Formula & Symmetry & Case & Functional & Remark & Result & experiment \\
\hline
CuRhMg4 & P4/mmm & - & DFT (r2SCAN) & - & lattice parameter along the a axis 3.197 Å; lattice parameter c 10.04 Å; theoretical density 4.266 g/cc; mean nearest-neighbour (NN) spacing 2.689 Å & - \\
ZnCd3S3Te & P3m1 & +1.5% (0001) biaxial strain & DFT (r2SCAN) & - & lattice parameter along the a axis 4.240 Å; lattice parameter c 13.66 Å; theoretical density 4.890 g/cc; mean nearest-neighbour (NN) spacing 2.517 Å; minimum first-shell coordination distance d_min of Zn 2.327 Å; maximum distance from Zn to its first-shell neighbors 2.520 Å & - \\
Ga4P3As & P3m1 & +1% (11-20) biaxial strain & DFT (r2SCAN) & - & lattice parameter along the a axis 3.904 Å; lattice parameter c 12.93 Å; theoretical density 4.380 g/cc; mean nearest-neighbour (NN) spacing 2.385 Å; minimum first-shell coordination distance d_min of P 2.378 Å; maximum distance from P to its first-shell neighbors 2.391 Å & - \\
Mg5BaP4 & P-3m1 & +1.5% strain applied along the [1-100] axis & DFT (r2SCAN) & - & lattice parameter along the a axis 4.296 Å; lattice parameter c 14.12 Å; theoretical density 2.847 g/cc; mean nearest-neighbour (NN) spacing 2.673 Å; minimum first-shell coordination distance d_min of P 2.576 Å; maximum distance from P to its first-shell neighbors 2.980 Å & - \\
In5P2As2Sb & R3m & - & DFT (r2SCAN) & - & lattice parameter along the a axis 4.322 Å; lattice parameter c 53.10 Å; theoretical density 5.262 g/cc; mean nearest-neighbour (NN) spacing 2.615 Å & - \\
BiSF & P6_3mc & - & DFT (r2SCAN) & - & lattice parameter along the a axis 4.043 Å; lattice parameter c 9.227 Å; theoretical density 6.612 g/cc; mean nearest-neighbour (NN) spacing 2.557 Å & - \\
double perovskite strontium aluminum tantalate & Fm-3m & at a pressure of 5 GPa & hybrid DFT (HSE06) & - & lattice parameter along the a axis 7.720 Å; theoretical density 6.919 g/cc; mean nearest-neighbour (NN) spacing 2.068 Å; minimum first-shell coordination distance d_min of Sr 2.729 Å; maximum distance from Sr to its first-shell neighbors 2.729 Å; volumetric strain -2.485 % & Sr2AlTaO6 (Fm-3m) at ambient pressure: a = 7.795 Å (polycrystal) \\
CsHF & C2/m & - & DFT (PBEsol) & - & lattice parameter along the a axis 5.835 Å; b 5.834 Å; theoretical density 3.707 g/cc; lattice angle β of the conventional cell 108.9 deg; minimum first-shell coordination distance d_min of H 0.773 Å; maximum distance from H to its first-shell neighbors 0.773 Å & - \\
BeLiAs & P4/nmm & - & DFT (r2SCAN) & - & lattice parameter along the a axis 3.740 Å; lattice parameter c 6.182 Å; theoretical density 3.491 g/cc; mean nearest-neighbour (NN) spacing 2.433 Å & a = 3.749, c = 6.219 Å (X-ray diffraction), density 3.41 g/cm³ (ZrSiS type, single crystal) \\
ScS2 & C2/m & - & DFT (r2SCAN) & - & lattice parameter along the a axis 8.569 Å; b 3.969 Å; lattice parameter c 6.970 Å; theoretical density 3.069 g/cc; mean nearest-neighbour (NN) spacing 2.396 Å; avg. NN distance (S) 2.310 Å & - \\
CdPb2I6 & P-31m & at a pressure of 1.5 GPa & HSE06+D3 & - & lattice parameter along the a axis 7.660 Å; lattice parameter c 6.754 Å; theoretical density 6.234 g/cc; mean nearest-neighbour (NN) spacing 3.043 Å; minimum first-shell coordination distance d_min of I 3.002 Å; maximum distance from I to its first-shell neighbors 3.187 Å & - \\
Ruddlesden-Popper Ba2SnO4 & I4/mmm & +0.8% biaxial strain in the (001) plane & DFT (r2SCAN) & - & lattice parameter along the a axis 4.192 Å; lattice parameter c 13.24 Å; theoretical density 6.530 g/cc; mean nearest-neighbour (NN) spacing 2.233 Å; minimum first-shell coordination distance d_min of O 2.058 Å; maximum distance from O to its first-shell neighbors 2.096 Å & Ba2SnO4 (I4/mmm): density 6.4 g/cm³ (nanostructure, experimental, nanocrystalline powder, hydrostatic in toluene); unstrained Ba2SnO4 (I4/mmm): a = 4.13, c = 13.27 Å \\
Sn2CdPbSe4 & P2/m & +0.75% strain applied along the [100] axis & DFT (r2SCAN) & - & lattice parameter along the a axis 7.356 Å; b 4.228 Å; lattice parameter c 7.327 Å; theoretical density 6.750 g/cc; mean nearest-neighbour (NN) spacing 2.962 Å; minimum first-shell coordination distance d_min of Sn 2.960 Å & - \\
TiSi3C4 & P3m1 & +0.8% strain applied along the [1-100] axis & DFT (r2SCAN) & - & lattice parameter along the a axis 3.144 Å; lattice parameter c 10.39 Å; theoretical density 3.381 g/cc; mean nearest-neighbour (NN) spacing 1.907 Å; minimum first-shell coordination distance d_min of C 1.879 Å; maximum distance from C to its first-shell neighbors 2.076 Å & - \\
In4N2PAs & P3m1 & - & DFT (r2SCAN) & - & lattice parameter along the a axis 3.874 Å; lattice parameter c 12.82 Å; theoretical density 5.908 g/cc; mean nearest-neighbour (NN) spacing 2.313 Å & - \\
TaNb3PN3 & Cm & - & DFT (r2SCAN) & - & lattice parameter along the a axis 11.07 Å; b 2.956 Å; lattice parameter c 6.148 Å; theoretical density 9.131 g/cc; mean nearest-neighbour (NN) spacing 2.270 Å; lattice angle β of the conventional cell 105.7 deg & - \\
VMo2CrO6 & R3 & - & DFT (r2SCAN) & doubtful: the cells may be in different spin or electronic states, so their differences needn't come from the stated change & lattice parameter along the a axis 4.644 Å; lattice parameter c 15.71 Å; theoretical density 6.637 g/cc; mean nearest-neighbour (NN) spacing 1.981 Å & - \\
PdMgBa2 & R3m & - & DFT (r2SCAN) & - & lattice parameter along the a axis 4.685 Å; lattice parameter c 26.05 Å; theoretical density 4.080 g/cc; mean nearest-neighbour (NN) spacing 3.114 Å & - \\
hexagonal-diamond germanium & - & -1.5% strain applied along the [1-100] axis & DFT (r2SCAN) & - & lattice parameter along the a axis 3.952 Å; lattice parameter c 6.605 Å; theoretical density 5.348 g/cc; mean nearest-neighbour (NN) spacing 2.432 Å; minimum first-shell coordination distance d_min of Ge 2.432 Å; maximum distance from Ge to its first-shell neighbors 2.465 Å & Ge (P63/mmc): a = 3.986, c = 6.577 Å (nanostructure, synchrotron X-ray diffraction); unstrained Ge (α, Fd-3m): density 5.32 g/cm³ \\
In3AlAs4 & P3m1 & +0.75% biaxial strain in the (0001) plane & hybrid DFT (HSE06) & - & lattice parameter along the a axis 4.265 Å; lattice parameter c 13.88 Å; theoretical density 5.097 g/cc; mean nearest-neighbour (NN) spacing 2.580 Å; minimum first-shell coordination distance d_min of As 2.468 Å; maximum distance from As to its first-shell neighbors 2.658 Å & - \\
Al2IrRu3Ta2 & P4mm & - & DFT (r2SCAN) & - & lattice parameter along the a axis 3.071 Å; lattice parameter c 12.36 Å; theoretical density 12.98 g/cc; mean nearest-neighbour (NN) spacing 2.637 Å & - \\
PdNiV4 & Cmmm & -1.5% (001) biaxial strain & DFT (r2SCAN) & - & lattice parameter along the a axis 3.907 Å; b 11.89 Å; lattice parameter c 3.317 Å; theoretical density 7.949 g/cc; mean nearest-neighbour (NN) spacing 2.563 Å; minimum first-shell coordination distance d_min of V 2.563 Å & - \\
InGa3P3Sb & P3m1 & - & DFT (r2SCAN) & - & lattice parameter along the a axis 4.045 Å; lattice parameter c 13.37 Å; theoretical density 4.722 g/cc; mean nearest-neighbour (NN) spacing 2.428 Å & - \\
aluminium niobate (AlNbO4) & Cmmm & +2% (100) biaxial strain & hybrid DFT (HSE06) & - & lattice parameter along the a axis 6.332 Å; b 6.620 Å; lattice parameter c 3.036 Å; theoretical density 4.799 g/cc; mean nearest-neighbour (NN) spacing 1.963 Å; minimum first-shell coordination distance d_min of Al 1.941 Å & - \\
CuAuRb2Se2 & C2/m & -2% strain applied along the [001] axis & DFT (r2SCAN) & - & lattice parameter along the a axis 15.38 Å; b 5.152 Å; lattice parameter c 5.156 Å; theoretical density 4.793 g/cc; mean nearest-neighbour (NN) spacing 2.710 Å; minimum first-shell coordination distance d_min of Rb 3.473 Å & - \\
CuAu-ordered AlGaN2 & - & - & DFT (r2SCAN) & - & lattice parameter along the a axis 3.140 Å; lattice parameter c 4.425 Å; theoretical density 4.745 g/cc; mean nearest-neighbour (NN) spacing 1.906 Å; minimum first-shell coordination distance d_min of N 1.891 Å; maximum distance from N to its first-shell neighbors 1.951 Å & - \\
zinc telluride (ZnTe) & P6_3mc & at a pressure of 4 GPa & hybrid DFT (HSE06) & - & lattice parameter along the a axis 4.238 Å; lattice parameter c 20.83 Å; theoretical density 5.933 g/cc; mean nearest-neighbour (NN) spacing 2.597 Å; minimum first-shell coordination distance d_min of Te 2.596 Å; maximum distance from Te to its first-shell neighbors 2.605 Å & ZnTe (sphalerite type, F-43m) at ambient pressure: density 5.641 g/cm³ (298 K, X-ray diffraction) \\
HgAgNaGeSSe3 & P1 & - & hybrid DFT (HSE06) & - & lattice parameter along the a axis 5.789 Å; b 5.820 Å; lattice parameter c 7.505 Å; theoretical density 5.211 g/cc; mean nearest-neighbour (NN) spacing 2.432 Å; minimum first-shell coordination distance d_min of S 2.224 Å & - \\
PdO2F2 & P-1 & - & r2SCAN+rVV10 & doubtful & lattice parameter along the a axis 4.662 Å & - \\
V4Al3 & I4/mmm & - & DFT (r2SCAN) & - & lattice parameter along the a axis 3.130 Å; lattice parameter c 20.27 Å; theoretical density 4.761 g/cc; mean nearest-neighbour (NN) spacing 2.571 Å & - \\
Al3BP3Sb & P3m1 & at a pressure of 6 GPa & DFT (PBEsol) & - & lattice parameter along the a axis 3.678 Å; lattice parameter c 12.72 Å; theoretical density 3.413 g/cc; mean nearest-neighbour (NN) spacing 2.258 Å; minimum first-shell coordination distance d_min of P 2.181 Å; maximum distance from P to its first-shell neighbors 2.334 Å & - \\
CsClF6 & R-3 & - & DFT (r2SCAN) & - & lattice parameter along the a axis 7.786 Å; lattice parameter c 7.880 Å; theoretical density 3.400 g/cc; mean nearest-neighbour (NN) spacing 1.964 Å; minimum first-shell coordination distance d_min of Cl 1.797 Å; maximum distance from Cl to its first-shell neighbors 1.797 Å & - \\